Simulation summary

We ran SevenNet-l3i5 (machine-learned potential) on RbCO3 [R-3c] and found that its cell volume per atom is 21 Å³ per atom. In the lab, RbCO3 (P21/c) shows a volume of 15.37 Å³/atom (diffraction).

We ran OFR2 on LaTaNbIr₂ [F222] and found that its cell volume per atom is 21 Å³ per atom.

When BaScAu2Ga2 [P-3m1] is calculated with HSE06, the cell volume per atom is 23 Å³ per atom.

When V₂Pd [P4/nmm] (at 6 GPa) is calculated with r²SCAN, the cell volume per atom is 13 Å³ per atom.

When SiP [R3̄m] is calculated with rev-vdW-DF2, the cell volume per atom is 20 Å³ per atom. In experiments on SiP (Cmc21), the volume is 20.64 Å³/atom (293 K, diffraction).

When Nb2Mo4RhPt [Pmmm] is calculated with PBEsol, the cell volume per atom is 16 Å³ per atom.

We ran optB88-vdW on PdGe [P2₁3] (at 10 GPa) and found that its cell volume per atom is 16 Å³ per atom. In the lab, PdGe (Pnma) at ambient pressure shows a volume of 15.75 Å³/atom (diffraction).

When K₄Br₂IClF₄ [Amm2] is calculated with r²SCAN+SOC, the cell volume per atom is 24 Å³ per atom.

When ordered Sc₀.₆In₀.₄N [R3̄m] is calculated with r²SCAN+rVV10, the cell volume per atom is 12 Å³ per atom.

We ran TM on CsRbGeF₄Br₂ [I4̄m2] and found that its cell volume per atom is 26 Å³ per atom.

When In₄Al₂NAs₅ [Pm] is calculated with PBEsol, the cell volume per atom is 24 Å³ per atom.

We ran PBEsol on Sr₂ScO₃Cl [P4/nmm] and found that its cell volume per atom is 16 Å³ per atom.

When ordered PbSe₀.₅Te₀.₅ [R3̄m] (biaxial ε∥ = -3%, (0001) plane) is calculated with HISS+SOC, the cell volume per atom is 31 Å³ per atom.

We ran HSE06 on MgGaAlSeS₂Te [P1] and found that its cell volume per atom is 26 Å³ per atom.

We ran r²SCAN on chalcopyrite CuBSe₂ (uniaxial strain ∥ [001]: -1.5%) and found that its cell volume per atom is 17 Å³ per atom.

When FrBe₂BO₃F₂ [R32] is calculated with M06-SX, the cell volume per atom is 14 Å³ per atom.

We ran PET-OMAD-S+D3(BJ) (machine-learned potential) on LiBa₂AgBi₂ [P6̄m2] and found that its cell volume per atom is 30 Å³ per atom.

We ran HSE06+D3(BJ) on bulk Janus 3R-MoSSe and found that its cell volume per atom is 18 Å³ per atom.

We ran N12 on CaB2O4 [Cccm] and found that its cell volume per atom is 9 Å³ per atom. Experiment gives CaB2O4 (Pccn) a volume of 10.35 Å³/atom (diffraction).

When ordered Hf₀.₅Zr₀.₅O₂ [P2/c] is calculated with PET-OMAD-S (machine-learned potential), the cell volume per atom is 14 Å³ per atom.

We ran HSE06+D3(BJ) on ordered In₂S₀.₅Se₁.₅Te [R3m] and found that its cell volume per atom is 25 Å³ per atom.

When WO3 [P-421m] (-1.5% biaxial strain in the (001) plane) is calculated with MACE-MPA-0 (machine-learned potential), the cell volume per atom is 14 Å³ per atom. Experiment gives unstrained WO3 (P21/c) a volume of 13.24 Å³/atom (diffraction).

We ran HSE06 on D022 NbGa₃ and found that its cell volume per atom is 16 Å³ per atom. When it is measured, the volume is 15.65 Å³/atom (293 K, diffraction).

When Mg₄SnZnO₆ [C2/m] is calculated with r²SCAN+D3(BJ)-ATM, the cell volume per atom is 10 Å³ per atom.

We ran PBEsol on 3R-AgAlO₂ (biaxial ε∥ = -0.5%, (0001) plane) and found that its cell volume per atom is 11 Å³ per atom. When unstrained AgAlO2 (P63/mmc) is measured, the volume is 11.09 Å³/atom (diffraction).

When ordered HfS₁.₅Se₀.₅ [Pm] (biaxial ε∥ = -0.75%, (100) plane) is calculated with rVV10, the cell volume per atom is 23 Å³ per atom.

When CdGaSbSe [R3m] (biaxial ε∥ = -2%, (0001) plane) is calculated with PET-OMAD-S (machine-learned potential), the cell volume per atom is 28 Å³ per atom.

When In3BN4 [P-43m] (at 9 GPa) is calculated with LDA, the cell volume per atom is 12 Å³ per atom.

We ran r²SCAN on In2Ga2AsP2Sb [P2] (+1% biaxial strain in the (100) plane) and found that its cell volume per atom is 26 Å³ per atom.

When W₂Nb [Cmcm] (biaxial ε∥ = -2.4%, (100) plane) is calculated with PET-OMAD-S (machine-learned potential), the cell volume per atom is 16 Å³ per atom.

When NaK2I3 [I4/mmm] is calculated with PBEsol, the cell volume per atom is 40 Å³ per atom.

When Zn₆SeSTe₄ [I222] (biaxial ε∥ = -2.4%, (010) plane) is calculated with Stillinger-Weber (force field) (remark: doubtful: it relaxed to a cell whose proportions differ from the given one's by over 8%), the cell volume per atom is 24 Å³ per atom.